DFT results

| Compound | Symmetry | System | Functional | Volume [Å³/atom] | experiment |
|---|---|---|---|---|---|
| WTi4Si3 | P-31m, No. 162 | - | r²SCAN | 15.2 | - |
| CsAgO | I4/mmm | - | r²SCAN | 27.2 | volume 26.96 Å³/atom (diffraction) |
| AlFe8Sc3 | P3m1, No. 156 | - | r²SCAN | 14.2 | - |
| zirconium(IV) molybdate (ZrMo2O8) | P-3m1, No. 164 | - | r²SCAN+rVV10 | 15.3 | ZrMo2O8 (C2/c): volume 13.00 Å³/atom (diffraction) |
| mercury chromium selenide (HgCr2Se4) | Imma, No. 74 | - | r²SCAN | 22.7 | - |
| B3 lithium chloride | - | - | PBE | 21.0 | LiCl (Fm-3m): volume 17.00 Å³/atom (diffraction) |
| V3Ti3BP2 | P-62m, No. 189 | - | r²SCAN | 12.9 | - |
| BeLi6ON2 | R-3m, No. 166 | - | HSE06 | 8.8 | - |
| IrHf2Ge | P21/m, No. 11 | - | r²SCAN | 18.8 | - |
| InCoO3 | R3c, No. 161 | no spin | PBE | 10.5 | - |
| AuBiLa4O4 | Cmmm, No. 65 | - | PBE | 22.7 | - |
| Cu3Pt2La | P6/mmm, No. 191 | - | r²SCAN | 16.8 | - |